First-principles data

In₅Ga₂P₅As₂ in R3m, #160, at 3 gigapascals
functional: DFT (r2SCAN)
lowest optical-branch frequency at the BZ center (negative for an imaginary mode): 30.19 cm^-1

scandium bromide (ScBr₃) in Pm3̄m, #221
functional: r2SCAN+D3(BJ)
lowest optical-branch frequency at the BZ center (negative for an imaginary mode): 47.48 cm^-1
direction-averaged optical dielectric constant: 3.957
zero-frequency electronic refractive index (directional average): 1.989
ne − no: 0.000

Ca₂ZnNAs in P2₁/m, #11
functional: DFT (r2SCAN)
lowest optical-branch frequency at the BZ center (negative for an imaginary mode): 72.28 cm^-1
average lattice thermal conductivity at room temperature: 4.131 W/(m K)
mean κ_lat of the monoisotopic crystal at room temperature: 4.178 W/(m K)

Ca₂N₂S in C2/c, #15
functional: PBEsol+D3(BJ)
theoretical Eg: 0.0 eV

EuOH in R3̄m, #166
functional: hybrid DFT (HSE06)
largest local spin magnetic moment μ_spin: 5.933 μB

PbCu₂SiSe₂Te₂ in C2, #5
functional: DFT (r2SCAN)
remark: without LO-TO splitting
highest Γ-point phonon frequency: 383 cm^-1

PdPt₇Si₄ in I4̄2m, #121
functional: WC
average volume per atom: 15 Å^3/atom

VNbMo₆ in Amm2, #38
functional: AM05
N(E) within ~0.2 eV of EF: 0.532 states/eV per atom

TaWNb4 in Cmmm
functional: hybrid DFT (HSE06)
N(E) within ~0.2 eV of EF: 0.972 states/eV per atom

NiCuZnAl in P4mm, #99
functional: HISS+SOC
N(E) within ~0.2 eV of EF: 0.238 states/eV per atom
average Fermi velocity: 11.49 10⁵ m/s

delafossite silver aluminate in R3̄m, #166, (0001) plane strained biaxially by -1.6%
functional: rVV10
average volume per atom: 11 Å^3/atom
observed: unstrained AgAlO2 (P63/mmc): volume = 11.09 Å³/atom (diffraction)

PdSe₂F in C222₁, #20, under uniaxial strain of +3% in the [100] direction
functional: DFT (LDA)
N(E) within ~0.2 eV of EF: 0.532 states/eV per atom

HfZr₂SnC₄ in P3m1, #156
functional: DFT (r2SCAN)
density: 6.746 g/cc
average nearest-neighbor distance: 2.186 Å
cell length a: 3.606 Å
lattice constant c: 11.53 Å
⟨d⟩ from the Sn site to its 4 NNs: 2.212 Å

lithium iodide (LiI) in P3̄m1, #164, under uniaxial strain of -0.5% in the [11̄00] direction
functional: HSE06+D3
remark: without LO-TO splitting
highest Γ-point phonon frequency: 291 cm^-1
observed: LiI (Fm-3m): highest zone-centre phonon = 144 cm⁻¹ (film, far-infrared transmission)

Cd₂SnPbAs₄ in I4̄2m, #121
functional: HISS
average volume per atom: 29 Å^3/atom

A15 Nb₃Rh, under uniaxial strain of +1% in the [110] direction
functional: r2SCAN+SOC
theoretical Eg: 0.0 eV
observed: unstrained Nb3Rh (Pm-3n): band gap = 0 eV (a metal, no gap)

HfZr₂Al in P4/mmm, #123
functional: hybrid DFT (HSE06)
N(E) within ~0.2 eV of EF: 0.684 states/eV per atom
arithmetic mean of the Voigt and Reuss shear moduli: 64.76 GPa
VRH-averaged elastic modulus E: 161.1 GPa
stiffness matrix element C11: 164.6 GPa
stiffness matrix element C12: 72.46 GPa
stiffness matrix element C13: 76.56 GPa

VHfMoC₃ in P3̄m1, #164
functional: DFT-PBEsol
stiffness matrix element C33: 557.8 GPa
stiffness matrix element C44: 238.6 GPa
Poisson's ratio (Hill): 0.221
longitudinal wave speed cL in a polycrystal: 7.777 km/s
polycrystalline transverse sound velocity: 4.655 km/s
Debye temperature ΘD from the average sound velocity: 704.8 K

Cs2ThBr5I in I4mm, +0.8% uniaxial strain along [100]
functional: PBE0
theoretical Eg (direct): 5.585 eV
total energy per atom referenced to zero strain: 0.083 meV/atom
σ_uniaxial (tensile > 0): 0.075 GPa

Ga₄N₃As in Pmm2, #25
functional: hybrid DFT (HSE06)
N(E) within ~0.2 eV of EF: 0.039 states/eV per atom

MoGe in Cmcm, #63, in the MoSi lattice
functional: AM05
N(E) within ~0.2 eV of EF: 0.576 states/eV per atom
average Fermi velocity: 3.563 10⁵ m/s

MgZn₂S₂Te in Imm2, #44
functional: PBEsol+D3
electron effective mass m*: 0.16 mₑ

ZrIrAuIn in F4̄3m, #216
functional: TM
formation energy: -0.5 eV/atom

GeSn₈C in R3m, #160
functional: DFT-PBEsol
N(E) within ~0.2 eV of EF: 0.228 states/eV per atom